Calculated properties

crystal & symmetry & system & theory & remark & result & measured \\
\hline
MgS (magnesium sulfide) & P6$_3$mc & - & DFT-PBEsol & without LO-TO splitting & highest phonon wavenumber at q = 0 (without LO–TO splitting) 394 cm-1 & MgS (Fm-3m): highest zone-centre phonon 240 cm⁻¹ (infrared spectroscopy) \\
RuZrSr$_2$O$_6$ & P4/mmm & P4mm before relaxation & DFT-r2SCAN & doubtful: it includes the strain energy of another functional's geometry & E − E(P4/mmm) 0.01 meV per atom & - \\
KLaZrTiO6 & I-4 & -1.5% biaxial strain in the (001) plane & DFT-r2SCAN & - & cell volume per atom 12.6 Å³/atom & - \\
Cu$_2$Mn$_6$CO & P4/mmm & - & MACE-MPA-0 (machine-learned potential) & - & lowest ω$_{opt}$(Γ) (< 0 if imaginary) 61.68 cm-1 & - \\
Al$_2$In$_2$Ca & Imm2 & - & DFT (LDA) & - & cell volume per atom 23.0 Å³/atom & - \\
SnCs$_2$Br$_3$I$_3$ & Fmm2 & (100) plane strained biaxially by +2.4% & DFT-PBE & - & lattice parameter a 11.30 angstrom; lattice constant b 11.99 angstrom; length of lattice vector c 12.05 angstrom; volumetric mass density 4.085 g/cm^3; average nearest-neighbour interatomic distance 3.066 angstrom; minimum first-shell distance around Br 2.672 angstrom & - \\
Sc$_2$YN$_3$ & C2/m & (001)-plane biaxial strain: +1.5%, cell clamped out of plane & DFT-r2SCAN & - & calculated smallest direct gap 1.159 eV & - \\
Sn$_2$Rb$_2$H$_5$Br & P4/mmm & - & PET-MAD-S 1.6 (machine-learned potential) & - & cell volume per atom 21.8 Å³/atom & - \\
SbIn & Pm$\bar{3}$m & in the RhIn lattice & DFT-r2SCAN & - & calculated energy band gap 0.00 eV & unstrained SbIn (sphalerite, F-43m): band gap 0.18 eV (at Γ) \\
PbNi$_3$PtSi & P3m1 & - & vdW-DF2 & - & near-Fermi-level density of states (DOS, window half-width ≈ 0.4 eV) 0.563 states/eV per atom & - \\
Ti$_2$NaCSb & P4/mmm & - & DFT-PBEsol & - & volumetric mass density 5.219 g/cm^3; average nearest-neighbour interatomic distance 2.308 angstrom; lattice parameter a 4.196 angstrom; length of lattice vector c 4.563 angstrom; average distance from the Sb site to its 4 nearest neighbors 2.967 angstrom & - \\
K2ZnO2 & Immm & - & AM05 & - & heat of formation -1.21 eV atom⁻¹ & - \\
Hf$_2$Sr$_2$O$_5$Te & I422 & pressurized to 2 GPa & TPSS & - & calculated smallest direct gap 1.871 eV & - \\
cubic barium stannate & Pm$\bar{3}$m & +1.5% strain applied along the [110] axis & PET-OMat-S (machine-learned potential) & - & cell volume per atom 14.8 Å³/atom & unstrained BaSnO3 (Pm-3m): volume 13.87 Å³/atom (diffraction) \\
LiAg & Pm-3m & on the lattice of LiIn & DFT-PBEsol & - & near-Fermi-level density of states (DOS, window half-width ≈ 0.2 eV) 0.300 states/eV per atom & - \\
CdI2-type hafnium diselenide & - & - & GW (G0W0 from PBE) & - & calculated smallest direct gap 2.208 eV & smallest direct gap 2.02 eV (1T, reflectivity) \\
ordered W$_{0.25}$Mo$_{0.75}$Se$_2$ & Pmm2 & [100], [010] shear strain component = +3.6% & PBEsol0 & - & calculated smallest direct gap 2.218 eV & - \\
ordered BaZr$_{0.5}$Ti$_{0.5}$O$_3$ & P4/mmm & (001) plane strained biaxially by +1.2% & DFT-PBEsol & - & cell volume per atom 13.9 Å³/atom & - \\
CoNiB & Fmmm & at 16 GPa & DFT-PBEsol & - & near-Fermi-level density of states (DOS, window half-width ≈ 0.2 eV) 0.744 states/eV per atom; degree of spin polarisation around E$_F$ -4.66 %; maximum local spin moment 0.433 Bohr magnetons & - \\
ordered Si$_{0.5}$Ge$_{0.125}$Sn$_{0.375}$ & Cm & -1% strain applied along the [100] axis & DFT-PBEsol & - & near-Fermi-level density of states (DOS, window half-width ≈ 0.2 eV) 0.040 states/eV per atom; E$_{strain}$ 0.870 meV per atom; uniaxial stress (tension positive) -1.053 GPa & - \\
Sr2BiTaO6 & R-3 & +3% biaxial strain in the (0001) plane, other dimensions held & optB88-vdW & - & E$_{strain}$ 26.12 meV per atom; average of the two in-plane principal stresses (tension taken as positive) 8.509 GPa & - \\
tsumoite (bismuth monotelluride) & - & (0001) plane strained biaxially by -1.6% & PBE+D3(BJ) & - & E$_{strain}$ 3.360 meV per atom; average of the two in-plane principal stresses (tension taken as positive) -1.031 GPa & - \\
CuSrBaO$_3$ & C2/m & C2/m site ordering, fraction of unlike pairs = 44% & SevenNet-l3i5 (machine-learned potential) & - & heat of formation -2.01 eV atom⁻¹ & - \\
CdSnO$_2$ & P4mm & - & PBE+D3(BJ) & - & cell volume per atom 17.0 Å³/atom & - \\